Simulation summary

When ordered Hg$_{0.75}$Zn$_{0.25}$S$_{0.75}$Se$_{0.25}$ (P3m1) is calculated with M06-SX, the calculated minimum direct energy gap is 0.618 eV.

When Ru$_5$Rh$_3$ (Amm2) is calculated with MACE-MPA-0 (machine-learned potential), the bulk modulus K is 340 GPa.

When Na$_4$ZnAs$_2$ (R-3m) is calculated with MS2, the CBM effective mass is 0.18 m₀.

We ran MACE-MPA-0 (machine-learned potential) on ordered PbSnSe$_{0.5}$Te$_{1.5}$ (R3m) ((0001) plane strained biaxially by -0.5%) and found that its cell volume per atom is 32.7 Å³ per atom.

We ran LDA on MgGaAlSeS2Te (P1) (-0.8% biaxial strain in the (001) plane) and found that its energy relative to the unstrained structure is 0.471 meV/atom and its mean biaxial stress (tension positive) is -0.382 GPa.

When ordered CdAs$_{0.25}$P$_{1.75}$ (P2) is calculated with AM05, the excess enthalpy over a mechanical mixture of I4122 CdAs$_2$ and I4122 CdP$_2$ is 7.146 meV/atom.

When SrHg (Pm-3m) is calculated with PET-OMat-S (machine-learned potential), the cell volume per atom is 32.3 Å³ per atom. Experimentally, it has a volume of 30.16 Å³/atom (diffraction).

We ran PET-MAD-S 1.6 (machine-learned potential) on AgZn2Ga (R3m) (+2.25% shear strain between [1-100] and [11-20]) (remark: without LO-TO splitting) and found that its top zone-centre optical mode is 209 cm⁻¹.

We ran r²SCAN on Sc$_5$Co$_4$Ni (P4/mmm) (under uniaxial strain of +0.8% in the [100] direction) and found that its magnetic moment is 0.12 μB/atom.

When CaZnSn (P6$_3$/mmc) is calculated with r²SCAN, the ρλ figure of merit for c-axis transport is 470.8 10⁻¹⁶ Ω m².

When defect stannite ZnIn$_2$Se$_4$ is calculated with MGGAC, the calculated band-gap energy is 2.04 eV. As measured, ZnIn2Se4 (I-42m) has a band gap of 2.0 eV (film, 295 K, optical absorption).

We ran LDA on Mg$_3$SnS$_4$ (P4/mmm) and found that its calculated band-gap energy is 0.00 eV.

When ordered Si$_{0.5}$Ge$_{0.1}$Sn$_{0.4}$ (R3m) (P = 4 GPa) is calculated with r²SCAN, the cell volume per atom is 24.6 Å³ per atom.

We ran PBEsol on K$_2$ZrClI$_3$Br$_2$ (Cm) and found that its relative permittivity ε$_r$ (electronic contribution, averaged over directions) is 4.058 and its long-wavelength index of refraction (isotropic average) is 2.014.

We ran PET-MAD-S 1.6 (machine-learned potential) on InAlTe$_3$ (Cc) and found that its E$_f$ is -0.52 eV atom⁻¹.

When D019 Fe3Sn (P63/mmc) (+1% uniaxial strain along [1-100]) is calculated with OFR2, the magnetic moment is 1.75 μB/atom. Experiment gives unstrained Fe3Sn (P63/mmc) a saturation moment per atom of 1.7 μB (single crystal, 2 K, SQUID magnetometry).

We ran r²SCAN+SOC on PdPtH$_6$ (R-3) ((10-10) plane strained biaxially by +0.8%) and found that its D(E) averaged from about 0.2 eV below to about 0.2 eV above E$_F$ is 0.128 states/eV per atom, its energy relative to the unstrained structure is 0.239 meV/atom and its mean biaxial stress (tension positive) is 0.615 GPa.

We ran PBEsol on ordered BeCd$_{0.5}$Zn$_{0.5}$Te$_2$ (P3m1) (remark: without LO-TO splitting) and found that its top zone-centre optical mode is 480 cm⁻¹.

When BaHfAs$_2$O$_8$ (C2/m) is calculated with HISS, the calculated band-gap energy is 7.14 eV.

We ran PBEsol on TaMo$_3$Au$_2$ (Amm2) and found that its cell volume per atom is 16.1 Å³ per atom.

When ordered In$_{0.25}$Al$_{0.75}$As$_{0.25}$Sb$_{0.75}$ (Pm) is calculated with r²SCAN+D3(BJ), the CBM effective mass is 0.12 m₀.

We ran PBEsol on CdSbP (C2) and found that its cell volume per atom is 25.8 Å³ per atom.

We ran PBEsol on MgZnCdSe3 (P1) and found that its lowest zone-center optical phonon frequency (negative if imaginary) is 41.18 cm⁻¹, its relative permittivity ε$_r$ (electronic contribution, averaged over directions) is 6.443 and its long-wavelength index of refraction (isotropic average) is 2.538.

When Sc3H2FBr3I3 (Cm) is calculated with r²SCAN+D3(BJ), the ρ$_{calc}$ is 4.857 g/cc, the mean nearest-neighbour (NN) spacing is 2.490 angstrom, the lattice constant a is 6.487 angstrom, the unit cell dimension b is 11.23 angstrom, the c is 7.597 angstrom and the β (conventional cell) is 106.5 degrees.